Compound; Symmetry; Case; Theory; Remark; Atomic volume [A^3/atom]; observed
Co2RhTa; P4/mmm; biaxial ε_∥ = -1%, (100) plane; GGA-PBEsol; -; 12.4; -
TlPd7; Fm-3m; -; HSE; -; 15.7; -
Pb2SnZn6Sc6; C2/m; -; r²SCAN; -; 19.7; -
Sr2CoWO6 (strontium cobalt tungstate); Fm-3m; biaxial ε_∥ = -0.8%, (001) plane; PET-OMat-S (machine-learned potential); -; 12.8; unstrained Sr2CoWO6 (P21/c): volume = 12.39 Å³/atom (diffraction)
Fe2MoB4; Immm; -; SevenNet-l3i5 (machine-learned potential); -; 8.3; volume = 8.47 Å³/atom (diffraction)
AsCl5 (arsenic(V) chloride); C2/m; at p = 2 GPa; HSE06+D3; -; 24.6; -
CaAgAs; P63mc; -; GGA-PBEsol; -; 21.3; CaAgAs (P-62m): volume = 21.32 Å³/atom (diffraction)
ordered In0.25Ga0.75Ni; R-3m; ε_[11-20] = +3%, uniaxial; GGA-PBEsol; -; 12.8; -
CuPbSrO2F2; Cmcm; -; GGA-PBEsol; -; 14.5; -
Cu2Cd3Ca2; C2/m; biaxial ε_∥ = -1.6%, (001) plane; PET-OMat-S (machine-learned potential); -; 21.8; -
MoO2 (molybdenum(IV) oxide); R3m; -; r2SCAN+D3(BJ); -; 11.2; MoO2 (P21/c): volume = 10.83 Å³/atom (diffraction)
Zr8OsRu; P-1; -1.6% uniaxial strain along [001]; GGA-PBEsol; -; 19.9; -
SnTi2; P63/mmc; ε_[11-20] = -1.5%, uniaxial; PET-MAD-S 1.6 (machine-learned potential); -; 18.0; unstrained SnTi2 (P63/mmc): volume = 17.81 Å³/atom (diffraction)
PbGe3; P-4m2; biaxial ε_∥ = +1%, (110) plane; MS2; -; 27.0; -
Hg2MgSTe2; Cm; at p = 1 GPa; HSE; -; 30.5; -
RhScGe; P-62m; ε_[11-20] = +0.8%, uniaxial; GGA-PBEsol; -; 16.1; -
ZrSn2S3Te3; P3m1; -; rev-vdW-DF2; -; 27.1; -
Mo2TaN3; R32; -; PET-MAD-S 1.6 (machine-learned potential); -; 10.3; -
RuTl2Cl2Br4; C2/m; biaxial ε_∥ = -1.5%, (010) plane; r²SCAN; -; 28.7; -
ilmenite-type MgGeO3; R-3; -; rigid-ion Morse (force field); -; 9.9; volume = 9.67 Å³/atom (diffraction)
IrRu5; Cmmm; at 9 GPa; MACE-MPA-0 (machine-learned potential); -; 13.8; -
AlCrHf4N2; P-6m2; -; r2SCAN-L; doubtful; 15.1; -
VIn3O7; R3m; biaxial ε_∥ = -1%, (0001) plane; HSE; -; 14.7; -
Hg2ZnSSe2; P3m1; at p = 6 GPa; DFT-LDA; -; 18.7; -